Calculated properties

With hybrid DFT (HSE06), we obtain for K2Mg3H8 in C2/m a calculated electronic band gap of 4.41 eV.
Calculations on Zr2Ni12P7 in P-6 with DFT (r2SCAN) yield a calculated electronic band gap of 0.00 eV.
Calculations on Hf3SnO8 in P2 with evGW0 yield a calculated electronic band gap of 6.30 eV.
Calculations on TcNi in P4/mmm with DFT (r2SCAN) yield a calculated electronic band gap of 0.00 eV.
With GW (G0W0 from HSE06), we obtain for Sr3AlN3 in P6_3/m a calculated electronic band gap of 1.78 eV.
With DFT (r2SCAN), we obtain for Th3As2N2 in C2/m a calculated electronic band gap of 0.79 eV.
With hybrid DFT (HSE06), we obtain for Cd2Ge2As3P in C2 a calculated electronic band gap of 0.82 eV.
Calculations on Ruddlesden-Popper Sr3Cr2O7 with r2SCAN+U yield a calculated electronic band gap of 0.51 eV.
Calculations on Ca[B(OH)4]2·2H2O in P2/c with hybrid DFT (HSE06) yield a calculated electronic band gap of 7.52 eV.
With r2SCAN+U, we obtain for NbV2O7 in Pa-3 a calculated electronic band gap of 0.00 eV.
With hybrid DFT (HSE06), we obtain for thortveitite-type In2Si2O7 a calculated electronic band gap of 4.77 eV.
With DFT (r2SCAN), we obtain for NiRhP in P4/nmm a calculated electronic band gap of 0.00 eV.
Calculations on PbZr2O2 in I4/mmm with hybrid DFT (HSE06) yield a calculated electronic band gap of 0.00 eV.
With hybrid DFT (HSE06), we obtain for argyrodite Li6O(PO4)Cl a calculated electronic band gap of 7.29 eV.
Experimentally, ZnSb2O6 (P42/mnm) has a band gap of 3.38 eV (tri-rutile, single crystal, optical absorption). Calculations on ZnSb2O6 in P42/mnm with hybrid DFT (HSE06) yield a calculated electronic band gap of 2.77 eV.
With hybrid DFT (HSE06), we obtain for ordered Ba0.5Sr0.5F2 in I4_1/amd a calculated electronic band gap of 8.76 eV.
With hybrid DFT (HSE06), we obtain for Na2O2 in P-62m a calculated electronic band gap of 3.95 eV.
Experiment gives CoCr2O4 (Fd-3m) a band gap of 2.5 eV (single crystal, 10 K, optical conductivity onset from reflectivity). Calculations on spinel CoCr2O4 in Fd-3m with DFT (r2SCAN) yield a calculated electronic band gap of 1.67 eV.
Calculations on YBO3 in Cmcm with hybrid DFT (HSE06) yield a calculated electronic band gap of 7.08 eV.
With DFT (r2SCAN), we obtain for MgIn2GeN4 in I-4 a calculated electronic band gap of 1.26 eV.
With r2SCAN+rVV10, we obtain for CuScSe2 in C2/m a calculated electronic band gap of 0.84 eV.
With hybrid DFT (HSE06), we obtain for ScF3 in Pm-3m a calculated electronic band gap of 8.80 eV.
With DFT (r2SCAN), we obtain for Al17O21N3 in P1 a calculated electronic band gap of 4.98 eV.
Calculations on Li2CaI4 in Cmmm with hybrid DFT (HSE06) yield a calculated electronic band gap of 4.83 eV.